First-principles data

In experiments on unstrained ZnTe (P63mc), the volume is 27.59 Å³/atom (diffraction). GGA-PBEsol predicts that hexagonal zinc telluride (#186) (+3% biaxial strain in the (11-20) plane) has a V/N of 29.0 Å3/atom. HSE06+D3(BJ) predicts that trigonal ZrTaSnTe6 (#156) has a compression modulus of 42 GPa.